First-principles data

Crystal; Space group; Case; experiment; Functional; Remark; Result
CoI₂O₆; #4; substitutional S on the O site (site 1 of 6), 1-in-24 replacement; -; GGA-PBEsol; -; "total spin moment per cell 12 μ_B; maximum atom-resolved spin moment 2.477 μ_B"
zinc silicate-V; -; substitutional Cu on the Zn site (site 2 of 3), 1-in-8 replacement; -; MACE-MPA-0 (machine-learned potential); -; substitutional energy 2.20 eV
BeCdSe₂; #115; neutral vacant Se site, relative to the pure elements, supercell of 32 atoms; -; HSE06; doubtful: it includes the strain energy of another functional's geometry; energy of formation 2.68 eV
GaPdY₂ (110); #225; t_film = 12.4 Å; -; GGA-PBEsol; -; E_surf 1.11 J m-2
Ni₃Pt₄W₂ (001); #12; t_film = 15.1 Å; -; GGA-PBEsol; -; E_surf 2.66 J m-2
ε-indium monoselenide; #187; substitutional Cu on the In site (site 2 of 2), 1-in-16 replacement; undoped InSe (P-6m2): band gap 1.31 eV (4 K, near-band-edge photoluminescence peak); HSE06; -; "calculated width of the largest electronic gap close to E_F 0.564 eV; calculated energy of the lowest unoccupied state relative to the highest occupied state 0.444 eV"
Ca₅Sb₃; #193; -; -; r²SCAN; -; average DOS within approximately ±0.4 eV of the Fermi level 0.262 states/eV per atom
In₃PSb₂ (010); #8; t_film = 13.4 Å; -; GGA-PBEsol; -; E_surf 0.48 J m-2
V2Au; C2/m; (001) surface, 5.9 Å film; -; GGA-PBEsol; -; E_surf 1.79 J m-2
Cd₅S₂Te₄Zn; #1; substitutional P on the Te site (site 3 of 4), 1-in-8 replacement; -; HSE06; -; "calculated width of the largest electronic gap close to E_F 1.193 eV; calculated energy of the lowest unoccupied state relative to the highest occupied state 0.000 eV"
Au₂SrZn₂; #129; -; -; r²SCAN; doubtful: the k-mesh, or the interpolation on it, may be too coarse; average DOS within approximately ±0.2 eV of the Fermi level 0.428 states/eV per atom
ZrNb2Te6; C2/m; sheet, 2 layers; -; HSEsol; doubtful: the cells may differ in a second way, such as a distortion that only some of them made, so their differences needn't come from the stated change; average DOS within approximately ±0.2 eV of the Fermi level 0.517 states/eV per atom
AsMnRb; #129; -; ordered moment 4.05 μB (for Mn, at 10.6 K, by neutron diffraction); HSE06; doubtful: this method may have relaxed the cell to another structure than the given one; "average DOS within approximately ±0.4 eV of the Fermi level 0.237 states/eV per atom; maximum atom-resolved spin moment 4.099 μ_B"
AlMoN₂Ta₂; #129; substitutional Zn on the Al site, 1-in-8 replacement; -; r²SCAN; doubtful; substitutional energy 0.20 eV
SSnTe; #5; neutral vacant S site (site 2 of 2), relative to the pure elements, supercell of 24 atoms; -; PET-OMAD-S (machine-learned potential); -; energy of formation 0.74 eV
RhSbSe₄; #12; two-dimensional crystal, 3 ML; -; HISS+SOC; -; calculated energy band gap 1.20 eV